Q: What does PW91 give for Zn2HgSSe2 [I-4m2, tetragonal]?
A: The computed band gap is 0.49 eV.

Q: What does DFT-PBEsol give for Ga2AlNAs2 [I-4m2, tetragonal]?
A: The computed band gap is 0.00 eV.

Task: estimate the GW (G0W0 from PBE) result for rock-salt NaF [Fm-3m] (at 6 GPa).
Answer: computed band gap 11.37 eV
In the lab, NaF (Fm-3m) at ambient pressure shows a band gap of 11.5 eV.

Q: What does HSE03 give for boron nitride (BN) [P-6m2, hexagonal] ((0001) in-plane biaxial strain of -4.5%)?
A: The computed band gap is 5.68 eV.
When unstrained BN (P-6m2) is measured, the optical gap is 6.04 eV (deep-UV cryogenic micro-photoluminescence of the exciton).